Calculated properties

We ran DFT (r2SCAN) on rock-salt HfC in Fm-3m and found that its volume is 12.4 A^3/atom.

When BeZnS2 in P3m1 is calculated with MACE-MPA-0 (machine-learned potential), the volume is 17.3 A^3/atom.

We ran SevenNet-l3i5 (machine-learned potential) on rhombohedral MnBO3 in R-3c and found that its volume is 9.5 A^3/atom.

We ran DFT (r2SCAN) on beta-Ti and found that its volume is 17.2 A^3/atom. In the lab, it shows a volume of 17.68 Å³/atom (298 K, diffraction).

When CdHF in F-43m is calculated with PET-MAD-S 1.6 (machine-learned potential), the volume is 12.4 A^3/atom.

We ran rev-vdW-DF2 on BiVO4 in P-4m2 (at 10 GPa) (remark: doubtful: it relaxed to a cell whose proportions differ from the given one's by over 8%) and found that its volume is 10.6 A^3/atom. In the lab, BiVO4 (Pbcn) at ambient pressure shows a volume of 13.51 Å³/atom (diffraction).

When orthorhombic Ge3Si7 in Imm2 ((001) in-plane biaxial strain of +1.5%) is calculated with Tersoff (force field), the volume is 21.1 A^3/atom.

When orthorhombic tungsten vanadium oxide WVO4 in Cmmm (+2.4% [100] uniaxial strain) is calculated with DFT (PBE), the volume is 11.0 A^3/atom.

When orthorhombic cadmium indium gallium oxide CdInGaO4 in Imma ((100) in-plane biaxial strain of -1.5%) is calculated with SevenNet-0 (machine-learned potential), the volume is 13.0 A^3/atom.

We ran rigid-ion Morse (force field) on Sn3SiO8 in Immm (+0.75% biaxial strain in the (001) plane) and found that its volume is 11.2 A^3/atom.

We ran DFT (PBE) on orthorhombic intermetallic SrCuPt in Imma and found that its volume is 19.7 A^3/atom.

When tetragonal tantalum phosphide TaP in I4_1md (-1.6% [100] uniaxial strain) is calculated with DFT (PBEsol), the volume is 15.4 A^3/atom.